DFT results

compound & space group & case & functional & remark & calculated band gap E$_{g}$ [eV] & observed \\
\hline
orthorhombic Ga$_{6}$Mn & No. 63 & - & PBEsol & - & 0.00 & - \\
trigonal Ga$_{2}$NiRh$_{3}$ & No. 164 & -3% axial strain along [1$\bar{1}$00] at fixed cross-section & BEEF-vdW & - & 0.00 & - \\
carbon dioxide phase I & - & -1.5% strain applied along the [110] axis & HSE06+D3 & - & 8.55 & - \\
β-tungsten monoboride & No. 63 & -1.6% strain applied along the [010] axis & HISS+SOC & - & 0.00 & unstrained WB (β, orthorhombic Bf CrB-type, Cmcm): band gap 0 eV (metallic, no gap) \\
rhombohedral Al$_{4}$CdSb$_{4}$Se & No. 160 & +1.2% strain applied along the [11$\bar{2}$0] axis & r²SCAN & - & 1.15 & - \\
trigonal AgAl$_{6}$Co$_{2}$Cu & No. 156 & external pressure of 12 GPa & AM05 & - & 0.00 & - \\
Cd2SnGeP2Sb2 & C2 & - & HSE06 & - & 0.40 & - \\
rhombohedral Al$_{4}$As$_{4}$GaP & No. 160 & +2.25% shear, axes [1$\bar{1}$00] and [11$\bar{2}$0] & HSE06 & - & 1.82 & - \\
tetragonal InPt$_{2}$SbTi$_{2}$ & No. 122 & +2.4% biaxial strain parallel to (001), zero out-of-plane strain & r²SCAN & - & 0.88 & - \\
tetragonal AgCrZr$_{2}$ & No. 123 & +2% biaxial strain parallel to (001), zero out-of-plane strain & vdW-DF-cx & - & 0.00 & - \\
tetragonal AlNbW$_{6}$ & No. 123 & - & HSE06 & - & 0.00 & - \\
Ti10ON & P-1 & - & HSE06 & - & 0.00 & - \\
fluorite-type bismuth dioxide & - & - & r²SCAN & - & 0.00 & BiO2 (C2/c): optical gap 2.0 eV (at an unstated temperature) \\
triclinic HgMg$_{2}$STe$_{4}$Zn$_{2}$ & No. 1 & - & B1WC & - & 1.88 & - \\
tetragonal FMgPPb & No. 129 & fixed BaMgPF cell & HSE06 & - & 1.55 & - \\
orthorhombic AsCoIrLaP & No. 21 & - & HSE06 & - & 0.00 & - \\
monoclinic SSe$_{3}$SnZr & No. 8 & - & HSE06+D3(BJ) & doubtful & 0.29 & - \\
monoclinic C$_{2}$H$_{4}$O$_{2}$SSe & No. 7 & external pressure of 1.5 GPa & RS-DDH & - & 5.33 & - \\
HfTiMo2O10 & P-1 & +1.6% uniaxial strain along [001] & HSE06 & - & 3.79 & - \\
Pb2SnTiO6 & Fm-3m & - & r²SCAN & - & 3.10 & - \\
tetragonal Os$_{2}$PuSn$_{2}$ & No. 139 & - & HSE06 & doubtful: it relaxed to a cell whose proportions differ from the given one's by over 8% & 0.00 & - \\
triclinic HfLi$_{4}$Na$_{4}$O$_{8}$Sn & No. 2 & - & r²SCAN & - & 3.21 & - \\
tetragonal CN$_{2}$Ti$_{2}$W & No. 107 & external pressure of 8 GPa & N12-SX & - & 0.00 & - \\
cubic Ba$_{2}$CrNbO$_{6}$ & No. 225 & +1.6% axial strain along [111] at fixed cross-section & HSE06 & not the ground state & 3.32 & - \\
cubic Co$_{4}$IrZr & No. 216 & +1% strain applied along the [001] axis & HISS & - & 0.00 & - \\
monoclinic RhSSi & No. 14 & - & r²SCAN & - & 0.00 & - \\
Ge2Sn2TeSSe2 & Cm & at 0.5 GPa & rev-vdW-DF2 & - & 0.35 & - \\
monoclinic AsCsIn & No. 12 & - & r²SCAN & - & 0.69 & - \\
tetragonal Fe$_{4}$Ta$_{5}$W & No. 123 & external pressure of 3 GPa & r2SCAN+rVV10 & - & 0.00 & - \\
tetragonal Nb$_{5}$Si$_{4}$W & No. 123 & - & PBEsol & - & 0.00 & - \\
trigonal Hg$_{3}$MgSe$_{3}$Te & No. 156 & +3% (11$\bar{2}$0) biaxial strain & HSE12 & - & 0.00 & - \\
orthorhombic Al$_{5}$Ru$_{6}$Ti & No. 65 & - & WC & - & 0.00 & - \\